DFT results

crystal & symmetry & method & result & expt. \\
\hline
zircon-type ytterbium vanadate & - & revPBE+D3 & spin moment per Yb atom 0.84 μ_B & - \\
LiYbW2O8 & P2/c & revPBE+D3 & spin moment per Yb atom 0.82 μ_B & - \\
spinel CdYb₂S₄ & - & vdW-DF2 & spin moment per Yb atom 0.49 μ_B & - \\
ytterbium silver germanide YbAgGe & P6̄2m & PBE0 & spin moment per Yb atom 0.00 μ_B & ordered moment = 1.62 μB (for Yb, neutron diffraction) \\
orthoferrite YbFO & - & revPBE+D3 & spin moment per Yb atom 0.54 μ_B; spin moment per Fe atom 2.56 μ_B & - \\
pyrochlore ytterbium dititanate & - & r2SCAN+D4 & spin moment per Yb atom 0.90 μ_B & ordered moment = 0.87 μB (for Yb, neutron powder diffraction) \\
YbNaP₂S₆ & P1̄ & SCAN & spin moment per Yb atom 0.68 μ_B & - \\
monoclinic double perovskite NbYbSr₂O₆ & - & r2SCAN0 & spin moment per Yb atom 0.99 μ_B & - \\
YbPO4 & I41/amd & PBEsol & spin moment per Yb atom 0.82 μ_B & - \\
YbAs & Fm-3m & B3LYP & spin moment per Yb atom 0.14 μ_B & ordered moment = 0.82 μB (for Yb) \\
KYbW2O8 & C2/c & BLYP & spin moment per Yb atom 0.83 μ_B & - \\
sodium ytterbium sulfide NaYbS₂ & R3̄m & HSE06 & spin moment per Yb atom 0.97 μ_B & - \\
YbP & Fm-3m & PBE0 & spin moment per Yb atom 1.00 μ_B & ordered moment = 0.79 μB (for Yb) \\
green phase CuYb₂BaO₅ & - & revPBE & spin moment per Yb atom 0.70 μ_B; spin moment per Cu atom 0.29 μ_B & - \\
ytterbium iron oxide YbFe₂O₄ & R3̄m & LDA & spin moment per Yb atom 0.21 μ_B; spin moment per Fe atom 2.99 μ_B; spin moment per O atom 0.14 μ_B & - \\